ordered In2S1.5Se1.5 in P2/m, -3% biaxial strain in the (001) plane by SevenNet-0+D3(BJ) (machine-learned potential) => mean atomic volume 23.2 Å³/atom
arsenic triselenide in C2/m by PBE+D3(BJ) => shortest bond length from Se to its first coordination sphere 2.465 angstrom, distance from Se to its farthest first-shell neighbor 2.981 angstrom
AlCu in Pm-3m by PET-MAD-S 1.6 (machine-learned potential) => formation energy from the elements -0.18 eV/atom [experiment: AlCu (C2/m): formation enthalpy = -9.8 kcal/mol (298 K)]
ZnCdPbO3 in P4mm by LDA (VWN) => DOS near EF (about ±0.4 eV) 0.066 states/eV per atom
HfSnS2Se2 in P3m1 by GW (G0W0 from PBE) => computed minimum direct band gap 2.005 eV
CuAu-ordered GaAlAs2 in P-4m2 by HSE06@PBE => computed band gap Eg 1.77 eV
NaGa4 in I4/mmm by DFT (r2SCAN) => mean atomic volume 19.6 Å³/atom [experiment: volume = 19.96 Å³/atom (diffraction)]
YScAlN3 in P3m1 by MACE-MPA-0 (machine-learned potential) (remark: without LO-TO splitting) => highest phonon wavenumber at q = 0 (without LO–TO splitting) 649 cm⁻¹
Sn3SeO6 in P-1, +1.6% biaxial strain in the (001) plane by DFT (LDA) => computed minimum direct band gap 1.758 eV
InBPAs in P3m1 by DFT (PBEsol) => formation energy from the elements 0.15 eV/atom
AuSn2Sb2 in C222 by DFT (r2SCAN) => DOS near EF (about ±0.2 eV) 0.432 states/eV per atom
L12 scandium trialuminide, at 4 GPa by DFT (PBEsol) => DOS near EF (about ±0.2 eV) 0.310 states/eV per atom, average electron speed at the Fermi level 7.476 10⁵ m/s
FeSe, sheet, -0.8% biaxial strain in its plane by DFT (PBEsol) (remark: doubtful) => E_vac − EF 4.32 eV
SnSiO4 in Cc, -1.5% uniaxial strain along [100] by SevenNet-0 (machine-learned potential) => mean atomic volume 22.0 Å³/atom
zirconium disulfide in P2_1/c by PET-OMAD-S (machine-learned potential) => mean atomic volume 19.8 Å³/atom
rutile titanium dioxide in P4_2/mnm, +2% uniaxial strain along [001] by GW (G0W0 from LDA) => computed minimum direct band gap 3.211 eV [experiment: unstrained TiO2 (rutile, P42/mnm): smallest direct gap = 3.2 eV]